According to PBEsol, Fe2OSe (R-3m, No. 166) has an atomic volume of 12.3 Å³/atom.

At the PBEsol level, AuCo4In3 (P-6m2) (at 2.5 GPa) shows an atomic volume of 15.9 Å³/atom.

In experiments on unstrained Ba2YNbO6 (Fm-3m), the volume is 14.99 Å³/atom (diffraction). At the MACE-MPA-0 (machine-learned potential) level, double perovskite BYNO (-1.5% uniaxial strain along [111]) shows an atomic volume of 15.6 Å³/atom.

According to PET-MAD-S 1.6 (machine-learned potential), LiCdAuSn (F-43m, No. 216) has an atomic volume of 19.0 Å³/atom.

According to PBEsol, NaBiS2 (P4/mmm) (at 3 GPa) has an atomic volume of 21.4 Å³/atom.

At the PBE level, TmCoAl (Amm2, No. 38) shows an atomic volume of 17.0 Å³/atom.

At the MACE-MPA-0+D3(BJ) (machine-learned potential) level, CaAl2ZrO6 (R32) (at 3 GPa) shows an atomic volume of 9.7 Å³/atom.

According to PET-OMat-S (machine-learned potential), InAl2Sb3 (P3m1, No. 156) has an atomic volume of 32.3 Å³/atom.

In the lab, unstrained GeSe (Pnma) shows a volume of 22.57 Å³/atom (diffraction). At the LDA level, alpha-germanium selenide (-0.8% biaxial strain in the (100) plane) shows an atomic volume of 21.0 Å³/atom.

At the MACE-MPA-0 (machine-learned potential) level, CoNiGeSi (Pm, No. 6) shows an atomic volume of 12.7 Å³/atom.

In the lab, unstrained In2Ge2O7 (C2/m) shows a volume of 12.73 Å³/atom (300 K, diffraction). According to MACE-MPA-0 (machine-learned potential), cubic indium germanate (+1.2% uniaxial strain along [111]) has an atomic volume of 11.0 Å³/atom.

At the PBE level, Co3Mn (Pm-3m, No. 221) (remark: doubtful) shows an atomic volume of 10.3 Å³/atom.

At the PBE level, Sc2InN3 (P-3m1, No. 164) shows an atomic volume of 12.0 Å³/atom.

When unstrained Li2MnF6 (P-3m1) is measured, the volume is 10.44 Å³/atom (diffraction). At the MACE-MPA-0 (machine-learned potential) level, Li2MnF6 (lithium hexafluoromanganate(IV)) (P-3m1, No. 164) (+2% biaxial strain in the (0001) plane) shows an atomic volume of 11.2 Å³/atom.

According to LDA, Pb2SnTiO6 (P4mm, No. 99) (at 6 GPa) has an atomic volume of 12.3 Å³/atom.

According to PBE, BaAg2ZrTe4 (Cmm2) (at 2 GPa) has an atomic volume of 32.7 Å³/atom.